r2SCAN run on Ta5WN3 (Cm), (100) biaxial strain, ε = -1% finished: maximum first-shell N–neighbour separation r_max = 2.174 angstrom, relative change in the (100) interplanar spacing = 0.852 %
PBE+D3(BJ) run on gamma-In2S3, (0001) biaxial strain, ε = -1% finished: V/N = 22.2 Å3/atom [expt.: unstrained In2S3 (R-3c): volume 21.83 Å³/atom (diffraction)]